| Compound | Symmetry | Case | Method | Bulk modulus [GPa] | expt. |
|---|---|---|---|---|---|
| hexagonal Zr5ZnPb3 | P63/mcm | - | r²SCAN | 108 | - |
| cubic TmCu3Ni4O12 | Im-3 | - | r²SCAN | 231 | - |
| defect chalcopyrite CdGa2Te4 | I-4 | - | r2SCAN+rVV10 | 33 | - |
| Mg2GeSiN4 | I-42m | - | r²SCAN | 182 | - |
| rutile MnF2 | - | - | r2SCAN+U | 94 | bulk modulus = 88.3 GPa (single crystal, Voigt-Reuss-Hill average of measured single-crystal constants) |
| cubic Sc12Co6Sb | Im-3 | - | r²SCAN | 78 | - |
| Fe2CoSn | F-43m | - | r²SCAN | 153 | - |
| orthorhombic Sr2Al2O5 | Ima2 | - | r²SCAN | 140 | - |
| trigonal Ho2GeCl2 | P-3m1 | - | r2SCAN+rVV10 | 33 | - |
| orthorhombic TiMoB | Cmcm | - | r²SCAN | 233 | - |
| layered LiCoO2 | - | no spin | r²SCAN | 165 | LiCoO2 (R-3m): bulk modulus = 149.2 GPa |
| LaHf3N4 | R-3m | - | r²SCAN | 222 | - |
| tetragonal Ti6Ga2N | P4/mmm | - | r²SCAN | 142 | - |
| tetragonal CuMg2InSe4 | I-42m | - | r²SCAN | 55 | - |
| pyrochlore Bi2Ru2O7 | - | - | r²SCAN | 189 | - |
| hexagonal V5As3 | P63/mcm | - | r²SCAN | 122 | - |
| hexagonal La3MnFeS7 | P63 | - | r²SCAN | 60 | - |
| SnF3 | Fm-3m | - | r²SCAN | 55 | - |
| monoclinic TlCr3O8 | C2/m | - | r2SCAN+U | 36 | - |
| orthorhombic Ti3Be2Si3 | Cmcm | - | r²SCAN | 149 | - |
| orthorhombic CaBiVO5 | Pbca | - | r2SCAN+U | 76 | - |
| Mn3Zn5 | Cmmm | - | r²SCAN | 91 | - |
| SrInBi2 | P4/mmm | - | r2SCAN+rVV10 | 43 | - |
| monoclinic Ag2HgSnSeS3 | Cm | - | r²SCAN | 53 | - |